Compound  Symmetry  System  Functional  Volume [Å³ per atom]  measured
monoclinic cobalt nickel silicide (CoNiSi4)  C2/m  -0.8% biaxial strain in the (001) plane  SevenNet-l3i5 (machine-learned potential)  12.9  -
trigonal Mo4S7Se  P3m1  -1.5% biaxial strain in the (0001) plane  MACE-MPA-0+D3(BJ) (machine-learned potential)  17.6  -
hexagonal Ti-Ga compound Ti2Ga  P6_3/mmc  -  PBEsol  15.6  volume 16.15 Å³/atom (diffraction)
TaNbO5  Cmmm  -  PBE  19.2  -
hexagonal vanadium tungsten selenide (VWSe4)  P-6m2  -  PBE+D3(BJ)  19.5  -
rhombohedral Ti2CN  R-3m  -3% biaxial strain in the (0001) plane  CHGNet 0.3.0 (machine-learned potential)  9.6  -
beta′-ZnAg  Pm-3m  -  LDA  14.6  volume 15.72 Å³/atom (diffraction)
famatinite-type Cu3AsSe4  -  -1.5% uniaxial strain along [100]  PBE  22.2  -
hexagonal Fe2SbTe  P-6m2  +0.8% uniaxial strain along [0001]  PBEsol  16.9  -
AlBNP  P3m1  -2% biaxial strain in the (0001) plane  PBE  11.2  -
t-tellurium  -  -  PBEsol  32.0  volume 33.77 Å³/atom (diffraction)
Ga3AlP4  Cm  +2% biaxial strain in the (010) plane  SevenNet-0 (machine-learned potential)  21.3  -
tetragonal Gd-Ru-Ga compound GdRu4Ga8  I4/mmm  -1.5% biaxial strain in the (001) plane  PBEsol  15.3  -
cubic Mg-Ag-Zn compound MgAgZn2  Fm-3m  -  MACE-MPA-0 (machine-learned potential)  16.6  -
trigonal Re2S2SeTe  P3m1  -  LDA  18.7  -
rock-salt ThC  Fm-3m  -  PBEsol  18.6  -
tetragonal sodium lithium fluoride (NaLi2F3)  I4/mmm  -1% uniaxial strain along [001]  PBE  10.1  -
CuPt-ordered In2AsSb  R3m  -1% biaxial strain in the (10-10) plane  PBEsol  31.0  -
calcite-type indium orthoborate  -  -1.5% biaxial strain in the (10-10) plane  PET-OMAD-S (machine-learned potential)  10.3  unstrained InBO3 (R-3c): volume 10.36 Å³/atom (296 K, diffraction)
theta-CuAl2  -  +3% biaxial strain in the (001) plane  PET-OMat-S (machine-learned potential)  15.4  unstrained CuAl2 (I4/mcm): volume 14.96 Å³/atom (diffraction)
trigonal In2PAs  P3m1  -  PET-OMat-S (machine-learned potential)  28.0  -
monoclinic cobalt tungsten molybdenum oxide (Co2WMoO8)  P2  -1.2% uniaxial strain along [100]  PBE  10.9  -
hexagonal barium copper telluride (Ba2CuTe3)  P-6  -  PBE  49.3  -
orthorhombic Ti-Ta compound TiTa  Cmmm  -1.5% uniaxial strain along [100]  MACE-MPA-0 (machine-learned potential)  17.5  -
cristobalite-type boron arsenate  -  +3% biaxial strain in the (001) plane  optB86b-vdW  11.8  unstrained BAsO4 (I-4): volume 11.26 Å³/atom (diffraction)
hcp yttrium  P6_3/mmc  at 8 GPa  PBE  28.0  Y (P63/mmc) at ambient pressure: volume 33.01 Å³/atom (diffraction)
orthorhombic tantalum tungsten nitride (TaWN2)  Pmm2  +3% biaxial strain in the (100) plane  PET-OMat-S (machine-learned potential)  11.1  -
rock-salt CaTe  Fm-3m  -  revPBE  33.7  volume 31.93 Å³/atom (diffraction)
trigonal indium aluminum gallium phosphide (In3AlGa2P6)  P31m  -2% biaxial strain in the (0001) plane  PBEsol  22.1  -
tetragonal hafnium cobalt boride (Hf3Co5B2)  P4/mbm  -  PBE  12.2  -
orthorhombic Si2CN4  Aea2  -  GFN1-xTB (tight binding)  14.3  -
trigonal ZrGeSi2O8  P3m1  -  PET-OMAD-S (machine-learned potential)  20.8  -